formula & space group & case & functional & remark & result & expt. \\
\hline
Pb2ZrSnO6 & P4mm & - & GGA-PBE & - & theoretical smallest valence-to-conduction band gap at the same k-point 2.518 eV & - \\
Ga$_{3}$AsP$_{2}$O$_{12}$ & C2, no. 5 & +1.6% (001) biaxial strain, out-of-plane dimension fixed & GGA-PBEsol & - & effective mass of electrons 0.60 m₀ & - \\
CeCu2SiGe & No. 107 & (100) biaxial strain, ε = +1.6% & LDA & - & largest on-site spin moment 0.449 μ_B & - \\
KLaCr$_{2}$O$_{6}$ & P4/mmm, no. 123 & pressurized to 8 GPa & GGA-PBE & - & density of states within about 0.2 eV of the Fermi energy 0.485 states/eV per atom; spin polarization around the Fermi energy 99.27 %; largest on-site spin moment 1.529 μ_B & - \\
Pt$_{2}$Se$_{3}$Te & P3m1, no. 156 & -1.6% (0001) biaxial strain & rev-vdW-DF2 & - & density of states within about 0.2 eV of the Fermi energy 0.545 states/eV per atom; strain energy per atom 4.309 meV atom⁻¹; mean in-plane normal stress in the tension-positive convention -2.038 GPa & - \\
RuScLa$_2$O$_6$ & P4/mmm & - & GGA-PBEsol & - & density of states within about 0.2 eV of the Fermi energy 0.336 states/eV per atom; spin polarization around the Fermi energy -22.62 %; largest on-site spin moment 0.515 μ_B & - \\
Pb2SbTaO6 & Amm2 & - & GGA-PBEsol & - & atomic volume 15.3 Å³ per atom & - \\
15R-ZnS & R3m, no. 160 & - & GGA-PBE & - & atomic volume 20.2 Å³ per atom & volume 19.85 Å³/atom (15-layer polytype, diffraction) \\
GeBi2Sb2S7 & P3m1 & - & rev-vdW-DF2 & - & atomic volume 24.3 Å³ per atom & - \\
Sr$_{2}$TiRuO$_{6}$ & P4/mmm, no. 123 & +1.5% (001) biaxial strain, out-of-plane dimension fixed & GGA-PBE & - & mean distance to the closest neighbouring atom 2.135 Å; smallest first-neighbour distance of oxygen 1.944 Å; maximum first-shell O–neighbour separation r$_{max}$ 2.032 Å & - \\
Ta2CSi & R-3m & - & GGA-PBE & - & formation energy from the elements -0.39 eV atom⁻¹ & - \\
MnNi$_{2}$V$_{2}$O$_{8}$ & Cmce, no. 64 & - & PBE+U & - & formation energy from the elements -2.02 eV atom⁻¹ & - \\
HfZrNbN$_{3}$ & Imm2, no. 44 & +2% [100] uniaxial strain & GGA-PBEsol & - & lattice parameter a 3.228 Å; b-axis lattice constant 4.454 Å; c lattice constant 9.438 Å; crystallographic density D$_{x}$ 9.902 g/cm³; mean distance to the closest neighbouring atom 2.219 Å; smallest first-neighbour distance of hafnium 2.205 Å & - \\
HfZr$_{2}$SiO$_{8}$ & C222, no. 21 & - & GGA-PBE & - & formation energy from the elements -3.14 eV atom⁻¹ & - \\
PtNiSi2 & Pmn21 & +0.8% biaxial strain in the (100) plane & MACE-MPA-0 (machine-learned potential) & - & strain energy per atom 0.969 meV atom⁻¹; mean in-plane normal stress in the tension-positive convention 1.400 GPa & - \\
Ga$_{3}$AlO$_{6}$ & Cm, no. 8 & +1.6% (001) biaxial strain, out-of-plane dimension fixed & GGA-PBEsol & doubtful & hole effective mass m$_{h}$* harmonically averaged over directions 5.091 m₀ & - \\
Ti2NbRu3 & P4/mmm & - & GGA-PBEsol & - & density of states within about 0.2 eV of the Fermi energy 0.548 states/eV per atom; Drude plasma energy ħω_p averaged over directions 4.130 eV; intraband plasma frequency ω$_{p}$ (E ∥ ab) 4.625 eV; ħω_p,c 2.894 eV; direction-averaged ρλ 13.86 10⁻¹⁶ Ω m²; (ρλ)_ab 11.32 10⁻¹⁶ Ω m² & - \\
WCrO6 & Amm2 & - & rev-vdW-DF2 & - & atomic volume 13.6 Å³ per atom & - \\
rutile (TiO$_{2}$) & - & applied [100]–[001] shear of +1.5% & GGA-PBEsol & - & mean distance to the closest neighbouring atom 1.939 Å; smallest first-neighbour distance of titanium 1.939 Å; maximum first-shell Ti–neighbour separation r$_{max}$ 1.978 Å & - \\
Ag$_{4}$CuNiSn$_{2}$ & Pm, no. 6 & - & GGA-PBE & - & smallest first-neighbour distance of nickel 2.770 Å; maximum first-shell Ni–neighbour separation r$_{max}$ 3.142 Å & - \\
epsilon-TiH$_{2}$ & - & -1% (110) biaxial strain & PET-OMat-S (machine-learned potential) & without LO-TO splitting & ω$_{max}$(Γ) 1329 cm-1 & - \\
WMoS4 & - & sheet, +3% uniaxial strain in its plane, at right angles to a shortest lattice vector & Stillinger-Weber (force field) & - & strain energy per atom 8.362 meV atom⁻¹; uniaxial stress as force per unit width (positive for tension) 3.124 N/m & - \\
HfZrNb$_{2}$O$_{8}$ & P2/m, no. 10 & -1.6% [001] uniaxial strain & GGA-PBE & - & maximum first-shell Nb–neighbour separation r$_{max}$ 2.192 Å; average lateral strain 0.642 % & - \\
BaLaBiCl$_{8}$ & C2, no. 5 & +1% [010] uniaxial strain & vdW-DF-C09 & - & hole effective mass m$_{h}$* harmonically averaged over directions 1.645 m₀ & - \\
Al$_{4}$TeSe$_{2}$S & - & freestanding sheet, under an in-plane biaxial strain of +1.5% & CHGNet 0.3.0+D3(BJ) (machine-learned potential) & - & mean normal membrane stress (tension positive) 1.198 N/m & - \\
MgSn$_{2}$O$_{3}$ & P4/nmm, no. 129 & - & LDA & - & atomic volume 16.7 Å³ per atom & - \\
BaCaTi2O6 & Amm2 & +1% biaxial strain in the (001) plane & rigid-ion Morse (force field) & doubtful & strain energy per atom 2.605 meV atom⁻¹; mean in-plane normal stress in the tension-positive convention 3.389 GPa & - \\
Ba$_{2}$CaTi$_{3}$O$_{9}$ & Cmm2, no. 35 & - & MACE-MPA-0 (machine-learned potential) & - & atomic volume 13.1 Å³ per atom & - \\
Rb$_{2}$PtC$_{2}$ & P$\bar{3}$m1, no. 164 & - & GGA-PBEsol & - & lowest zone-center optical phonon frequency (negative if imaginary) 37.13 cm-1 & - \\
KI & - & freestanding sheet, in the unit cell of TlI & GGA-PBEsol & - & mean distance to the closest neighbouring atom 3.426 Å; distance between the outermost atomic planes 3.647 Å; mean bond length between the K site and its 5 nearest neighbours 3.438 Å & - \\
Fe$_{2}$Co$_{4}$InSi & R$\bar{3}$m, no. 166 & - & r²SCAN & - & magnetization M 1.37 μ_B/atom & - \\
WMo2N3 & C2/m & +2.4% uniaxial strain along [001], other dimensions held & GGA-PBEsol & - & mean distance to the closest neighbouring atom 2.176 Å; smallest first-neighbour distance of tungsten 2.167 Å; maximum first-shell W–neighbour separation r$_{max}$ 2.181 Å & - \\